{"formula": "diamond-cubic Ge", "sg": "Fd-3m", "xc": "PET-MAD-S 1.6 (machine-learned potential)", "shear modulus (VRH average) [GPa]": 35.91, "Young's modulus (Voigt–Reuss–Hill average) [GPa]": 89.76, "elastic stiffness constant C11 [GPa]": 95.20, "elastic stiffness constant C12 [GPa]": 42.15, "elastic stiffness constant C44 [GPa]": 43.98, "νH": 0.250, "expt.": "shear modulus 54.8 GPa, Young's modulus 132 GPa, C11 128.5 GPa, C12 48.26 GPa (diamond, single crystal, 298 K, adiabatic), C44 67 GPa (diamond, single crystal), Poisson's ratio 0.28"}
{"formula": "CsZnCl3", "sg": "R-3m, #166", "xc": "SevenNet-0 (machine-learned potential)", "B0 [GPa]": 21}
{"formula": "SnSSe", "sg": "Imma", "xc": "DFT-PBEsol", "computed energy gap [eV]": 0.4, "expt.": "SnSSe (alloy, P-3m1): band gap 1.59 eV (nanostructure, diffuse reflectance)"}
{"formula": "NdCoSeO6", "sg": "P-31c", "xc": "PBE+U", "a-axis lattice constant [angstrom]": 4.939, "lattice parameter c [angstrom]": 10.25}
{"formula": "CrNiO2", "sg": "P3m1", "xc": "DFT-PBEsol", "magnetization M [μB/atom]": 1.1}
{"formula": "cobalt pernitride", "sg": "P-3m1, #164", "xc": "rev-vdW-DF2", "softest optical mode frequency at q = 0 (negative if unstable) [1/cm]": -253.2}
{"formula": "BiSbTe3", "case": "two-dimensional (2D) nanosheet, +3.2% in-plane biaxial strain", "xc": "PET-OMAD-S (machine-learned potential)", "total energy per atom referenced to zero strain [meV/atom]": 11.62, "average in-plane stress (tensile positive) [N/m]": 1.728}
{"formula": "Mg3ZnO4", "sg": "P3m1", "xc": "PET-OMAD-S (machine-learned potential)", "average volume per atom [Å^3/atom]": 12}